DFT results

| Formula | Space group | Theory | Result | experiment |
|---|---|---|---|---|
| AgCuSc2 | Fm-3m, no. 225 | DFT-r2SCAN | Sc 3d PDOS per atom integrated over occupied states 1.9; DOS-weighted average of E − E_F over occupied Sc 3d states -1.78 eV; Cu 3d PDOS per atom integrated over occupied states 9.7; DOS-weighted average of E − E_F over occupied Cu 3d states -3.16 eV; Ag 4d PDOS per atom integrated over occupied states 9.7; DOS-weighted average of E − E_F over occupied Ag 4d states -5.59 eV | - |
| C14H10N4O6S | P-1 | r2SCAN+rVV10 | splitting of the top two valence bands 0.05 eV | - |
| Br2Cs2F4Te | I4/mmm, no. 139 | r2SCAN+rVV10 | calculated lowest direct bandgap 2.67 eV; calculated fundamental gap including spin–orbit effects 2.59 eV | - |
| Li2ScNpSe4 | P2/m | r2SCAN shifted to the HSE06 gap | static refractive index n(0) 2.74; ε_inf 7.52; RI at 589 nm 3.04; long-wavelength birefringence 0.505; Δn at 589 nm 0.909; direct absorption onset at α = 1 μm⁻¹ 1.09 eV | - |
| Al2CrIr | Fm-3m, no. 225 | DFT-r2SCAN | ΔH_f -0.69 eV atom⁻¹ | - |
| TiNbFe2 | P4/mmm | DFT-r2SCAN | absorption cross section per unit volume of a small sphere in water from 400 to 700 nm 11 μm²/μm³; absorption cross section per unit volume of a small sphere in water from 700 to 1350 nm 4.5 μm²/μm³ | - |
| Ga6InZn | P4/mmm, no. 123 | DFT-r2SCAN | absorptive part of the interband relative permittivity at 0.5 eV 201; absorptive part of the interband relative permittivity at 0.75 eV 121; absorptive part of the interband relative permittivity at 1 eV 67; absorptive part of the interband relative permittivity at 1.25 eV 64; absorptive part of the interband relative permittivity at 1.5 eV 52; absorptive part of the interband relative permittivity at 2 eV 16 | - |
| Ca2Cr(PO4)2·2H2O | P-1 | r2SCAN+U | distance to the convex hull 24 meV per atom; calculated density 3.08 g/cm³ | - |
| CrNp2S6Tl3 | C2/m, no. 12 | DFT-HSE06 | calculated lowest direct bandgap 0.97 eV | - |
| CoMn2O24P6V3 | P1, no. 1 | r2SCAN+U | average Bader charge of Co 1.54 e; average Bader charge of Mn 1.64 e; average Bader charge of V 2.32 e; average Bader charge of P 3.90 e; average Bader charge of O -1.46 e | - |
| magnesium chromite | Fd-3m, no. 227 | r2SCAN+U | cell volume per atom 10.4 Å^3/atom | volume = 10.33 Å³/atom (diffraction) |
| Ba2O3Pu | Cmc21, no. 36 | DFT-HSE06 | calculated lowest direct bandgap 1.21 eV | - |
| MgW2O6 | Pmn21 | r2SCAN+U | rate of change of the band gap with pressure -15.8 meV/GPa; calculated change in band gap per unit volumetric strain 2.21 eV; logarithmic volume derivative of the magnetic moment 0.22; bulk modulus B 140 GPa | - |
| Al12Mg16Sb | Cm, no. 8 | DFT-r2SCAN | V_zz(Sb) 6.57 ×10²¹ V/m²; electric field gradient asymmetry η at the antimony nucleus 0.30; absolute value of the nuclear quadrupole coupling constant of antimony 86.3 MHz; highest Sb NQR frequency 25.4 MHz | - |
| CoO24P6Sn2Ti3 | P1, no. 1 | r2SCAN+U | magnitude of the Co spin magnetic moment with spin-orbit coupling 2.61 μ_B; total spin mag. moment incl. SO coupling 3.00 μB per formula unit | - |
| silver tungsten sulfide | P-42m, no. 111 | r2SCAN+rVV10 | modulus of rigidity (G) 10.3 GPa; elastic modulus 26.4 GPa; Poisson's ratio (μ) 0.28; calculated density 4.83 g/cm³; bulk modulus B 17.6 GPa; elastic anisotropy (universal index) 4.4 | - |
| As3SSc8Te4 | R-3m, no. 166 | DFT-r2SCAN | Fermi-level density of states 0.44 per eV per atom | - |
| Cl6InNpRb2 | P21/c, no. 14 | r2SCAN+U | spin splitting between the valence band edges 0.89 eV; absolute difference between majority- and minority-spin CBM energies 0.48 eV | - |
| Ga8MgZn2 | C2/m, no. 12 | DFT-r2SCAN | reflectance (λ = 450 nm) 89 %; reflectance (λ = 550 nm) 89 %; reflectance (λ = 633 nm) 88 %; reflectance (λ = 650 nm) 88 % | - |
| C2H3Cl3GaN | Pnma, no. 62 | r2SCAN+rVV10 | Ga 4s PDOS per atom integrated over occupied states 0.8; occupied Ga 4s band center relative to the valence band maximum -7.83 eV; Ga 4p PDOS per atom integrated over occupied states 0.9; occupied Ga 4p band center relative to the valence band maximum -2.73 eV; C 2p PDOS per atom integrated over occupied states 2.6; occupied C 2p band center relative to the valence band maximum -4.43 eV | - |
| Ba2Ga3Zn2 | C2/m, no. 12 | DFT-r2SCAN | average Bader charge of Ba 1.18 e; average Bader charge of Zn -0.40 e; average Bader charge of Ga -0.52 e | - |
| CsEuO8S2 | P-3, no. 147 | DFT-r2SCAN | magnetization M 0.50 μ_B/atom | - |
| Sc2ZrNiCu2In3 | Amm2 | DFT-r2SCAN | absorptive part of the interband relative permittivity at 3 eV 13; absorptive part of the interband relative permittivity at 5 eV 8.2 | - |
| CoLa3Mg | C2/m, no. 12 | DFT-r2SCAN | bare Drude plasma energy 2.15 eV; minimum principal-axis bare plasma energy ħω_p,min 2.07 eV; energy of the lowest plasmon mode 10.26 eV; localised surface plasmon Q factor (−ε_1/ε_2) for 633 nm light 0.25; fraction of incident sunlight absorbed by an opaque specimen 37 %; T_vis of a 10 nm film 22 % | - |